Q: What does DFT (PBEsol) give for GdGa₃O₆ [C2/m, no. 12]?
A: The volume is 12.5 Å³ per atom.

Q: What does DFT (PBEsol) give for ordered RbAgSe₀.₅Te₀.₅ [P-6m2, no. 187]?
A: The volume is 31.1 Å³ per atom.

Q: What does rev-vdW-DF2 give for AsP₅ [Cm, no. 8]?
A: The volume is 20.0 Å³ per atom.

Q: What does r²SCAN+rVV10 give for Ta₂WSnSe₈ [P3m1, no. 156]?
A: The volume is 22.7 Å³ per atom.

Q: What does r2SCAN meta-GGA give for TiV4W [F-43m] (+2% biaxial strain in the (001) plane)?
A: The volume is 14.5 Å³ per atom.

Q: What does HSE03 give for Zr3In [P63/mmc]?
A: The volume is 22.4 Å³ per atom.
As measured, Zr3In (Pm-3m) has a volume of 22.18 Å³/atom (diffraction).

Task: estimate the SOGGA result for Ti₂AuB₂ [Cmmm, no. 65].
Answer: volume 11.4 Å³ per atom

Q: What does MACE-MPA-0 (machine-learned potential) give for Li₃Nb₂BiO₉ [P-3m1, no. 164]?
A: The volume is 13.5 Å³ per atom.

Task: estimate the HSE06 hybrid DFT result for ordered Ga₀.₇₅Al₀.₂₅P₀.₅As₀.₅ [Pmm2, no. 25] (under 1.5 GPa).
Answer: volume 21.3 Å³ per atom

Q: What does DFT (PBEsol) give for Cs3RbCu2P2 [Pm] (-3.6% biaxial strain in the (100) plane)?
A: The volume is 30.0 Å³ per atom.

Q: What does optPBE-vdW give for ordered W₀.₇₅Mo₀.₂₅S₀.₅Se₁.₅ [P3m1, no. 156] (+0.75% equibiaxial strain in (0001))?
A: The volume is 21.2 Å³ per atom.

Task: estimate the DFT (PBEsol) result for In3AlSe6 [R3].
Answer: volume 24.1 Å³ per atom

Q: What does r2SCAN meta-GGA give for Ba₂Zn [Amm2, no. 38]?
A: The volume is 46.8 Å³ per atom.

Task: estimate the DFT (PBEsol) result for platinum ditelluride [Fd-3m, no. 227].
Answer: volume 28.6 Å³ per atom
As measured, PtTe2 (P-3m1) has a volume of 24.43 Å³/atom (diffraction).

Q: What does TM give for RbTl₂NbSe₄ [I-42m, no. 121] (under 3 GPa)?
A: The volume is 28.0 Å³ per atom.

Q: What does MS1 give for GaAl2N2As [I-4m2]?
A: The volume is 14.3 Å³ per atom.

Task: estimate the DFT (PBEsol) result for Ba₂AgSbO₆ [I4/m, no. 87].
Answer: volume 14.4 Å³ per atom

Task: estimate the r2SCAN meta-GGA result for Co4Pt [I4/m].
Answer: volume 11.9 Å³ per atom

Q: What does HISS give for Ba₃Sc₂Cu₂O₅Te₂ [I4/mmm, no. 139]?
A: The volume is 18.6 Å³ per atom.

Q: What does DFT (PBEsol) give for ordered LiIn₀.₅Ga₀.₅Se₂ [I-4, no. 82] (under 8 GPa)?
A: The volume is 20.8 Å³ per atom.

Q: What does vdW-DF3-opt2 give for La₂CuAl₃ [Cm, no. 8]?
A: The volume is 22.3 Å³ per atom.

Task: estimate the CAM-B3LYP result for silver bismuth sulfide [P-4m2, no. 115].
Answer: volume 28.9 Å³ per atom
When AgBiS2 (P-3m1) is measured, the volume is 22.79 Å³/atom (diffraction).

Task: estimate the PBEsol+D3 result for Sr₂SiF₈ [C2/m, no. 12].
Answer: volume 13.9 Å³ per atom

Task: estimate the PET-OMat-S+D3(BJ) (machine-learned potential) result for diindium pentatelluride(I).
Answer: volume 33.6 Å³ per atom
In experiments on In2Te5 (C2/c), the volume is 35.19 Å³/atom (diffraction).